First-principles data

## Li$_3$PSe$_4$ [I$\bar{4}$2m, #121]
HISS results
volume: 22.8 Å³ per atom

## SiGeS4 [I41/a]
HSE06+D3(BJ) results
volume: 20.7 Å³ per atom

## wurtzite BP [P63mc], +0.8% uniaxial strain along [11-20]
CAM-B3LYP results
volume: 11.7 Å³ per atom
observed: unstrained BP (F-43m): volume 11.68 Å³/atom (diffraction)

## barium rhodium vanadium oxide (Ba$_2$RhVO$_6$) [Fm$\bar{3}$m, #225]
r2SCAN meta-GGA results
volume: 12.5 Å³ per atom

## hafnium zirconium lead oxide (HfZr$_2$PbO$_8$) [I$\bar{4}$2m, #121]
r2SCAN+rVV10 results
volume: 11.6 Å³ per atom

## Nb-Pt compound NbPt$_4$ [I4/m, #87]
HSEsol results
volume: 15.1 Å³ per atom

## Ga$_3$B$_4$P$_7$ [R3m, #160]
PET-OMat-S (machine-learned potential) results
volume: 15.4 Å³ per atom

## TlBr$_2$I [P6$_3$/mmc, #194]
DFT-LDA results
volume: 45.4 Å³ per atom

## MoPt [Pmma], -0.8% biaxial strain in the (010) plane
DFT (PBEsol) results
volume: 14.7 Å³ per atom

## Ba-Al-Sn compound Ba$_2$Al$_7$Sn [P$\bar{4}$m2, #115]
PET-OMat-S (machine-learned potential) results
volume: 24.8 Å³ per atom

## La-Fe-Bi compound La$_3$FeBi [R3m, #160], -2% isotropic strain within the (0001) plane
HSE12s+SOC results
volume: 28.5 Å³ per atom

## ordered GaSe$_{0.75}$S$_{1.25}$ [P1, #1]
DFT-LDA results
volume: 21.4 Å³ per atom

## VCu2 [Immm]
vdW-DF-cx results
volume: 11.9 Å³ per atom

## magnesium mercury oxide (Mg$_2$HgO$_3$) [Cmcm, #63]
PET-OMat-S (machine-learned potential) results
volume: 11.8 Å³ per atom

## ZrGeO4 [Cmmm], at 2 GPa
DFT-LDA results
volume: 10.7 Å³ per atom
observed: ZrGeO4 (I41/a) at ambient pressure: volume 10.41 Å³/atom (diffraction)

## GeTe$_2$ [P4$_2$/mnm, #136]
DFT (PBEsol) results
volume: 29.7 Å³ per atom